Within r2SCAN+rVV10, Pd6SbTe2 (I4mm) is found to have a volume of 18.8 Å³/atom.

Within r2SCAN+rVV10, monoclinic FeBr2 (#12) (in the unit cell of MnBr2) is found to have a largest spin moment on one atom of 3.628 μB. Experimentally, unstrained FeBr2 (hexagonal, P-3m1) has an ordered moment of 4.4 μB (for Fe, neutron diffraction).

tetragonal Co3Ni2Cu (#99) was studied in PET-OMat-S (machine-learned potential), where its elastic constant C44 equals 124.5 GPa, its Poisson's ratio (Hill average) equals 0.296, its longitudinal speed of sound in a polycrystal equals 5.702 km/s, its transverse speed of sound in a polycrystal equals 3.067 km/s and its elastic Debye temperature equals 458.5 K.

Within r²SCAN, tetragonal CaCr2In4 (#139) (remark: not the ground state) is found to have a transverse speed of sound in a polycrystal of 2.004 km/s and an elastic Debye temperature of 235.9 K.

Ti5Ru3 (P4/mmm) (+0.8% biaxial strain in the (100) plane) was studied in r²SCAN, where its volume equals 15.1 Å³/atom.

Mo3S2Se4 (P3m1) was studied in r2SCAN+D3(BJ), where its formation energy equals -0.83 eV/atom.

Within r2SCAN+SOC, tetragonal Mo4NbN4 (#87) is found to have a density of states within about 0.2 eV of the Fermi level of 0.301 states/eV per atom.

Within PBEsol, rhombohedral In2Ga4AlSb7 (#160) (under biaxial strain of +1.5% in the (11-20) plane) is found to have a volume of 31.0 Å³/atom.

Within r²SCAN, BaScB2O6 (R-3) (-2% uniaxial strain along [1-100]) is found to have a volume of 13.1 Å³/atom.

tetragonal ordered Cs0.5Li0.5Sn2Cl5 (#97) was studied in MACE-MPA-0 (machine-learned potential), where its lowest optical phonon at the zone centre (negative if imaginary) equals -165.2 cm⁻¹.

trigonal Mg4BC (#156) was studied in r²SCAN, where its lattice constant a equals 2.946 Å, its lattice constant c equals 11.70 Å, its density equals 2.266 g/cm³ and its mean distance to the nearest neighbour equals 2.393 Å.

Within SevenNet-0 (machine-learned potential), orthorhombic Co9Cu5 (#38) (remark: without LO-TO splitting) is found to have a highest zone-center phonon of 254 cm-1.

chalcopyrite CdGeAs2 (#122) (under biaxial strain of -0.75% in the (110) plane) was studied in PBEsol, where its lattice constant a equals 5.935 Å, its lattice constant c equals 11.24 Å, its density equals 5.616 g/cm³, its mean distance to the nearest neighbour equals 2.483 Å, its shortest distance from As to its first shell of neighbours equals 2.441 Å and its longest distance from As to its first shell of neighbours equals 2.617 Å. In the lab, unstrained CdGeAs2 (chalcopyrite, I-42d) shows a density of 5.6 g/cm³ (298 K, crystalline). In the lab, unstrained CdGeAs2 (tetragonal, I-42d) shows a = 5.943, c = 11.217 Å.

Within PBEsol, orthorhombic Mn2ZrCSi (#63) (FM) is found to have a density of states within about 0.4 eV of the Fermi level of 0.699 states/eV per atom, a spin polarisation near the Fermi level of -3.67 % and a largest spin moment on one atom of 0.809 μB.

Within SCAN, rhombohedral SnSi8C (#160) (remark: doubtful: it includes the strain energy of another functional's geometry) is found to have a formation energy of 0.30 eV/atom.

Within PBEsol, BaSrCo4P8 (P4/mmm) is found to have a reflectance at 589 nm of 44.26 %, a refractive index at 589 nm of 3.038, an extinction coefficient at 589 nm of 2.344, a refractive index at 193 nm of 2.104 and an extinction coefficient at 193 nm of 1.737.

Within MACE-MPA-0 (machine-learned potential), orthorhombic PdNiCuSn (#47) (+1.2% shear deformation between [001] and [010]) (remark: without LO-TO splitting) is found to have a highest zone-center phonon of 205 cm-1.

La3Fe2Ge4 (C2/m) (+3.6% shear strain between [100] and [010]) was studied in PBEsol+DMFT, where its largest lasting moment of a d shell in the paramagnet equals 0.703 μB, its largest instantaneous moment of a d shell equals 1.909 μB and its mass enhancement of the quasiparticles equals 1.496.

IrCuAl2 (Cmme) was studied in MN15-L, where its calculated band gap equals 0.00 eV.

orthorhombic Li3PSe4 (#31) (under biaxial strain of -0.8% in the (010) plane) was studied in HISS, where its calculated band gap equals 3.34 eV.

trigonal HfMn3Ga8 (#156) (at a pressure of 3 GPa) was studied in PBEsol+DMFT, where its calculated band gap equals 0.00 eV.

tetragonal CaAg6Sb2 (#123) was studied in PBEsol, where its formation energy equals -0.17 eV/atom.

Within AM05, hexagonal SrHSeBr (#186) is found to have an electron effective mass of 0.41 m_e.

Within r²SCAN, triclinic AgPAsN (#1) (remark: doubtful: the cells may differ in a second way, such as a distortion that only some of them made, so their differences needn't come from the stated change) is found to have an energy relative to the I212121 order of 49.64 meV/atom.

Within SCAN, monoclinic LaRuPbSi (#11) is found to have a calculated band gap of 0.00 eV.

Rb3CoH6 (Fm-3m) (+2.4% biaxial strain in the (111) plane, other dimensions held) was studied in B1WC, where its onset of strong absorption (10 per μm) equals 5.566 eV, its reflectance at 589 nm equals 7.865 %, its refractive index at 589 nm equals 1.780, its extinction coefficient at 589 nm equals 0.000, its refractive index at 193 nm equals 2.117 and its extinction coefficient at 193 nm equals 1.394.

tetragonal BaIrGe (#129) was studied in SCAN, where its density of states within about 0.2 eV of the Fermi level equals 0.617 states/eV per atom.

Within HSEsol, trigonal Ta6C (#162) (remark: without LO-TO splitting) is found to have a highest zone-center phonon of 753 cm-1.

Within mTASK, Mg4SSe3 (Amm2) (+1.2% biaxial strain in the (001) plane) is found to have a hole mass (harmonic mean over directions) of 0.834 m_e.

Within PET-OMAD-S (machine-learned potential), rhombohedral CoPdN3 (#161) is found to have a bulk modulus of 249 GPa.

Within PET-OMAD-S+D3(BJ) (machine-learned potential), 3R-MoS2 (R3m) is found to have a volume of 16.2 Å³/atom. When it is measured, the volume is 17.61 Å³/atom (diffraction).

Within r2SCAN+rVV10, W2N (P-31m) is found to have a density of states within about 0.2 eV of the Fermi level of 0.520 states/eV per atom.